First-principles data

rhombohedral zinc tungsten oxide Zn3WO6 (No. 148) by HSE06 -> atomic volume 11.1 Å3/atom
monoclinic manganese platinum arsenide MnPtAs4 (No. 10) by r2SCAN -> atomic volume 18.7 Å3/atom
tetragonal Ca-Lu-Pd compound CaLu2Pd3 (No. 123) by r2SCAN -> atomic volume 20.6 Å3/atom
orthorhombic metaboric acid (HBO2) (No. 31) by r2SCAN -> atomic volume 6.4 Å3/atom; vs observed: HBO2 (P21/c): volume 8.87 Å³/atom (diffraction)